DFT results

Q: What does r2SCAN give for Ca3Mg9Al8Si12O48 in C2?
A: The energy of formation is -3.16 eV/atom.

Q: What does RPBE give for the Mn4Al11(001) surface in P-1?
A: The adsorption energy of H by RPBE is -0.32 eV.

Q: What does HSEsol give for Ca7ZnSc16Se32 in C2/m?
A: The energy of formation is -1.97 eV/atom.

Task: estimate the r2SCAN result for Co2PdSe4 in Fd-3m.
Answer: net moment 0.00 μB/atom

Q: What does HSE06 give for SbO(PO4) in C2/c?
A: The theoretical band gap is 4.84 eV.

Q: What does r2SCAN+rVV10 give for Ti8Sn in I4/mmm (remark: the magnetic order is undecided)?
A: The net moment is 0.00 μB/atom.

Task: estimate the r2SCAN+rVV10 result for 1T-ZrSe2 in P-3m1.
Answer: net moment 0.00 μB/atom

Q: What does r2SCAN+U give for the (010) surface of NiWO4 in P2/c?
A: The adsorption energy of H2O on a metal or metalloid ion is -1.00 eV and the adsorption energy of H2O on a metal or metalloid ion less that of NH3 is 0.24 eV.

Q: What does r2SCAN+rVV10 give for the Rb3CuSe2(10-10) surface in R-3c?
A: The surface energy is 0.37 J/m2.

Task: estimate the r2SCAN result for Co2Ni7 in P-31m.
Answer: net moment 0.97 μB/atom

Q: What does learned potential, on a structure that it relaxed and DFT didn't give for the PtTe(0001) surface in R-3m (slab: large)?
A: The adsorption energy of OH by a learned potential, on a structure that it relaxed and DFT didn't is 1.00 eV, the adsorption energy of OOH by a learned potential, on a structure that it relaxed and DFT didn't is 4.54 eV and the adsorption energy of OH less that of OOH by a learned potential, on a structure that it relaxed and DFT didn't is -3.548 eV.

Q: What does r2SCAN give for LiMgTa2N4 in I-4m2?
A: The energy of formation is -1.28 eV/atom.

Task: estimate the r2SCAN+rVV10 result for K3OI in Pm-3m.
Answer: volume 28.9 Å³/atom
In the lab, it shows a volume of 29.49 Å³/atom (diffraction).

Task: estimate the r2SCAN result for the beta-K2SO4-type Ba2SiO4(001) surface.
Answer: ionization energy 3.94 eV

Q: What does r2SCAN give for interstitial S in SrGd2O4 in Pnma (remark: with one O atom pushed out of its site)?
A: The binding energy of one added S atom is -2.41 eV and the volume that one added S atom takes up is 29.3 Å³.

Task: estimate the HSE06 result for cubic pyrochlore Cd2Nb2O7.
Answer: volume 12.7 Å³/atom
Measurements on it find a volume of 12.67 Å³/atom (diffraction).

Task: estimate the HSE06+D3 result for Ga35AlSe36 in P3m1.
Answer: theoretical band gap with spin-orbit coupling 1.73 eV, density 5.18 g/cm³ and energy above competing phases 2 meV/atom

Task: estimate the r2SCAN result for Sc3Pt2In3 in P-62m.
Answer: elongation of the equilibrium shape 1, flatness of the equilibrium shape 1.061, share of the equilibrium shape on its main form of face 53 %, mean surface energy of the equilibrium shape 1.27 J/m², formation energy of a 5 nm particle -0.757 eV per atom and sphericity of the equilibrium shape 0.95

Task: estimate the r2SCAN result for Ce2NiGa10 in I4/mmm.
Answer: density 7.10 g/cm³, energy above competing phases -12 meV/atom, cohesive energy 3.66 eV/atom and states at Fermi level 0.23 per eV per atom

Q: What does the study of a defect (r2SCAN, against HSE06's band edges, with one trapped carrier's self-interaction removed) give for Ti on Sc's site in YSc3O6 in P21/m?
A: The defect's formation energy in mid-gap, under the growth that favours it is -1.22 eV.

Task: estimate the derived from HSE06, and from the study of self-trapping (r2SCAN+rVV10, with the carrier's self-interaction removed), with any spin-orbit correction result for KPb2(CO3)2F in P63/mmc.
Answer: theoretical band gap, with any spin-orbit shift, less the depth of the self-trapped hole's level 2.01 eV

Q: What does PBEsol give for murdochite-type Ni6MnO8 in Fm-3m?
A: The volume is 9.2 Å³/atom.
In experiments on Ni6MnO8 (Fm-3m), the volume is 9.60 Å³/atom (diffraction).

Task: estimate the r2SCAN result for Ho2Pt9Ge3 in C2/c.
Answer: energy of formation -0.84 eV/atom

Q: What does r2SCAN with independent particles and HSE06's gap, where absorption reaches 1 per μm give for Gd11Al20SbO48 in F222 (gap: HSE06, wavelength: 589, thickness: 500) (remark: by direct transitions alone, 0.24 eV above the indirect gap)?
A: The photon energy at which absorption reaches 1 per μm is 4.69 eV.